MGGAC gives trigonal BaFe2O6 (P-31m, No. 162) (remark: not the ground state) a harmonic mean of the directional hole effective masses of 0.907 m_0 and a largest atomic spin magnetic moment of 2.507 μ_B.
PET-OMat-S (machine-learned potential) predicts that hexagonal Nb3Co2In3 (P-62m, No. 189) (remark: without LO-TO splitting) has a top zone-centre optical mode of 206 cm^-1.
MS0 predicts that monoclinic NaFeS2 (C2/m, No. 12) (remark: not the ground state; doubtful: it relaxed to a cell whose proportions differ from the given one's by over 8%) has a formation energy per atom of -0.58 eV/atom.
r2SCAN+rVV10 predicts that trigonal SnWSSe3 (P3m1, No. 156) has a formation energy per atom of -0.34 eV/atom.
MS-PBEl gives CaPdSiN (P4/nmm) a formation energy per atom of -0.93 eV/atom.
DD-r2SCANH gives cubic KBaAs (F-43m, No. 216) a calculated direct gap Eg,dir of 2.305 eV.
WC gives orthorhombic VPd5 (Cmmm, No. 65) a mean density of states in a window of roughly ±0.2 eV centred on EF of 1.055 states/eV per atom, a spin polarisation near the Fermi level of 34.98 % and a largest atomic spin magnetic moment of 0.755 μ_B.
PET-OMat-S (machine-learned potential) predicts that Hg2GeSiAs4 (I-4) (+2% uniaxial strain along [001]) has an E(ε) − E(0) of 1.472 meV atom⁻¹ and a uniaxial stress (+ tensile, − compressive) of 0.918 GPa.
In the lab, WS2 (P63/mmc) shows a volume of 17.68 Å³/atom (diffraction). optB86b-vdW predicts that tungstenite (WS2) (P63/mmc, No. 194) has a volume per atom of 18.0 Å³ per atom.
PET-MAD-S 1.6 (machine-learned potential) gives RbClF (I4/mmm) a bulk elastic modulus of 23 GPa.
SevenNet-0 (machine-learned potential) gives orthorhombic HfTiCoNi (Amm2, No. 38) a frequency of the lowest Γ-point optical mode (negative values denote imaginary frequencies) of 80.79 cm^-1.
DFT-r2SCAN predicts that rhombohedral Sr2LaNbO6 (R-3, No. 148) (same cell size and shape as Ba2LaNbO6) has a frequency of the lowest Γ-point optical mode (negative values denote imaginary frequencies) of 62.29 cm^-1, an average high-frequency dielectric constant of 4.240, a static refractive index n(0) averaged over directions of 2.059 and a double refraction (ne − no) of 0.004.